cubic Cu3HfS4 (space group P-43m) | SOGGA | formation energy -0.58 eV/atom
trigonal As2CaLi2Sr (space group P-3m1) | HSE06 | volume 22.1 Å³/atom
tetragonal Bi4CdGe2Zn (space group I-4), (001) plane strained biaxially by -4.5% | rSCAN | density of states within about 0.2 eV of the Fermi level 0.102 states/eV per atom
tetragonal calcium disulfide (space group I4/mcm) | LDA | formation energy -1.70 eV/atom
cubic Cu2MgSc (space group Fm-3m) | revTPSS | formation energy -0.16 eV/atom
triclinic AgInS5Zn3 (space group P1), under 2 GPa | r2SCAN (remark: without LO-TO splitting) | highest zone-center phonon 358 cm-1
orthorhombic AuBrRb2 (space group Cmcm), at the lattice parameters of Rb2AuCl | MGGAC | theoretical band gap 0.55 eV
monoclinic CdHg2Mg3S6 (space group C2/m) | AM05 | formation energy -0.70 eV/atom
tetragonal AsLa2Se (space group P4/mmm) | PBEsol | elastic constant C13 19.87 GPa | elastic constant C33 191.5 GPa | elastic constant C44 24.99 GPa | Drude plasma energy (mean over directions) 4.061 eV | Drude plasma energy (in the basal plane) 4.022 eV | Drude plasma energy (along c) 4.136 eV
rhombohedral ordered PbSe0.8Te0.2 (space group R-3m), (0001) plane strained biaxially by +1% | HISS+SOC | volume 30.1 Å³/atom
monoclinic MgNaO2Rb (space group C2/c) | B3LYP | theoretical smallest direct gap 4.514 eV
orthorhombic CsCuSe (space group Cmcm), uniaxial strain ε = +2.4% along [100] | optPBE-vdW | energy relative to the unstrained cell 0.963 meV/atom | uniaxial stress, positive in tension 0.391 GPa
monoclinic AlLu2O6Sc (space group C2/m) | PBEsol (remark: without LO-TO splitting) | highest zone-center phonon 722 cm-1
La2O3 (space group R-3) | PET-OMAD-S+D3(BJ) (machine-learned potential) | volume 18.4 Å³/atom [experiment: La2O3 (Ia-3): volume 18.62 Å³/atom (diffraction)]
trigonal Cd6S5Se (space group P3m1) | mBJ | theoretical smallest direct gap 2.159 eV
monoclinic AuO2Sr (space group C2/m) | HSE06 | theoretical smallest direct gap 3.095 eV
Bi3SbSe6 (space group R3m) | PET-OMAD-S+D3(BJ) (machine-learned potential) | formation energy -0.35 eV/atom
MgSi (space group Cmcm) | LDA | density of states within about 0.2 eV of the Fermi level 0.334 states/eV per atom | mean Fermi velocity 7.861 10⁵ m/s
tetragonal Br5In2K3 (space group I4/mmm), shear strain of +1.12% between the [110] and [001] directions | r2SCAN+SOC | energy relative to the unstrained cell 0.050 meV/atom | shear stress 0.039 GPa
tetragonal As2La2O2PdZn (space group P-4m2), uniaxial strain ε = -0.8% along [100] | HSE06 | density of states within about 0.2 eV of the Fermi level 0.333 states/eV per atom | energy relative to the unstrained cell 0.392 meV/atom | uniaxial stress, positive in tension -0.873 GPa
tetragonal RhWZr2 (space group P4/mmm) | vdW-DF-cx (remark: without LO-TO splitting) | highest zone-center phonon 242 cm-1
triclinic Cd2Hg2SSe2Te (space group P1) | PET-OMat-S+D3(BJ) (machine-learned potential) | bulk modulus 46 GPa
rhombohedral ordered Mg0.8Cd0.2Se (space group R3m) | PBEsol | electron effective mass 0.16 m_e
orthorhombic ordered Mg0.5Hg0.5O (space group Pmmn) | HSE06 | theoretical band gap 0.67 eV
HgCdSTe (space group R3m) | PBEsol | volume 29.7 Å³/atom
cubic Ca3GaO (space group Pm-3m) | HSEsol | theoretical band gap 0.00 eV
zinc-blende SiGe (space group F-43m), -1% biaxial strain in the (110) plane | AM05 | volume 21.4 Å³/atom
monoclinic Ba6S5Te (space group C2/m) | RS-DDH+SOC | theoretical band gap 3.19 eV
CaZr2TeO8 (space group Cmmm) | r2SCAN | hole mass (harmonic mean over directions) 2.274 m_e
tetragonal AgAl3Ti4 (space group I4/mmm) | LDA | density of states within about 0.2 eV of the Fermi level 0.828 states/eV per atom
Cs2AlBr5 (space group P4/mmm) | PBEsol | theoretical smallest direct gap 2.594 eV
rhombohedral tungsten ditelluride (space group R3m), (0001) plane strained biaxially by -1.5% | r2SCAN+rVV10 | volume 25.5 Å³/atom